Computed values

HSE06@PBE run on MgZnO2 (Pmn21), (001) plane strained biaxially by +1.6%, remaining dimensions unchanged finished: calculated band gap = 3.43 eV [measured: Mg0.5Zn0.5O (alloy): band gap = 4.5 eV (film)]
PBE run on Ba2InNbO6 (P4/mmm), +0.5% biaxial strain parallel to (001) (remark: doubtful: the gap is so narrow that the bands may be inverted) finished: mean electron mass = 0.47 electron masses
PBEsol run on Mg3CdHgSSe4 (Pm) finished: volume = 26.4 Å³ per atom
WC run on NbMo (R-3m) (remark: doubtful: it includes the strain energy of another functional's geometry) finished: energy relative to the Cmmm order = -10.09 meV/atom
r²SCAN run on epsilon-FeSi (P213), (001) plane strained biaxially by +1.6%, remaining dimensions unchanged finished: lowest optical phonon at the zone centre (negative if imaginary) = 220.6 cm⁻¹
PBEsol run on LaIrGe (I41md), under uniaxial strain of +1.6% in the [001] direction finished: calculated band gap = 0.00 eV [measured: unstrained LaIrGe (tI12 (LaPtSi), I41md): band gap = 0 eV (a metal, no gap)]
PW91 run on Ag3AuCu2Sn2 (Pm), -1.5% biaxial strain parallel to (010) finished: calculated band gap = 0.00 eV
PBEsol run on tetragonal YOCl (P4/nmm), +1.5% biaxial strain in the (001) plane finished: volume = 16.5 Å³ per atom [measured: unstrained YOCl (P4/nmm): volume = 16.75 Å³/atom (diffraction)]
PBE+U run on V4Cr3AgO12 (P1) finished: net moment = 0.75 μB per atom
PBEsol run on Zn4SeS3 (P-43m) finished: density = 4.532 g/cm³, mean distance to the nearest neighbour = 2.341 Å, lattice constant a = 5.429 Å, mean distance from the Zn site to its 4 nearest neighbours = 2.351 Å
PBE run on PbSi3C3Sn (Cm) finished: density of states within about 0.2 eV of the Fermi level = 0.237 states/eV per atom
PBE run on ZnPdO2 (Pmna), +2% biaxial strain parallel to (010) finished: volume = 12.7 Å³ per atom
LDA run on Cd6S3Se2Te (Cm) (remark: doubtful: the gap is so narrow that the bands may be inverted) finished: mean electron mass = 0.06 electron masses
GFN1-xTB (tight binding) run on Ga3AlN4 (Cm), under uniaxial strain of -1.2% in the [001] direction finished: volume = 12.7 Å³ per atom
TPSS run on SiPH6F, sheet (remark: doubtful) finished: electron affinity = 2.18 eV
PBEsol run on TiMoH (Cm) finished: density of states within about 0.2 eV of the Fermi level = 0.730 states/eV per atom, mean Fermi velocity = 3.568 10⁵ m/s